Formula; Space group; lab value; Functional; Result
Au5Tl(21-30) surface; P6/mmm, #191; -; DFT (r2SCAN); E_vac − EF 4.35 eV
MnGaAl; P4/nmm, #129; -; DFT (r2SCAN); cell volume per atom 14.9 Å³/atom
La3AlS6; Cmc21, #36; -; DFT (r2SCAN); cell volume per atom 26.2 Å³/atom
SbSiTe3; R-3, #148; -; the RPA on formation and cohesion (on r²SCAN's orbitals); "cohesive energy E_coh from ACFDT-RPA 2.89 eV atom⁻¹; RPA formation energy -0.12 eV atom⁻¹"
Th3NiSi2; Pnma, #62; -; DFT (r2SCAN); incompressibility 88 GPa
La4NiRh3; Pmm2, #25; -; r²SCAN+DMFT at 600 K with a fixed double counting; magnetic-ion PDOS normalized to the total DOS at the poorer DMFT gap edge (0 when the gap is absent or determined by a wide band) 0.00 %
Ruddlesden-Popper Ba2PbO4; -; -; AFQMC on cohesion (with the RPA's size correction); "atomisation energy per atom calculated with AFQMC 4.871 eV atom⁻¹; relative correlation contribution to the cohesive energy 45 %"
AuSc3O6; P-1, #2; -; DFT (r2SCAN); "density 6.20 g/cm³; energy relative to competing phases 20 meV per atom; cohesive energy 6.17 eV atom⁻¹"
ZrTiC(101) surface; C2/m, #12; -; DFT (r2SCAN); γ_surf 1.90 J m-2
BaAg2GeS4; I-42m, #121; band gap = 2.02 eV (powder, UV-Vis-NIR diffuse reflectance), density = 4.898 g/cm³ (tetragonal, calculated from X-ray cell); HSE06+D3; "calculated direct band gap 2.02 eV; calculated band gap in the presence of spin-orbit coupling 1.67 eV; density 5.10 g/cm³; energy relative to competing phases -49 meV per atom"
L21 Co2VAl; -; ordered moment = 0.92 μB (for Co), saturation moment per atom = 0.412 μB (L2_1/B2, partial B2 disorder); DFT (r2SCAN); "largest site-resolved magnetic moment 1.12 Bohr magnetons; volume magnetization μ0M 0.50 T; magnitude of the spin polarization at the Fermi level 100 %; energy gain of the FM state over the most stable alternative spin configuration 99 meV per magnetic atom"
SrCa2Sb2(10-11) surface; P-3m1, #164; -; DFT (r2SCAN); γ_surf 0.45 J m-2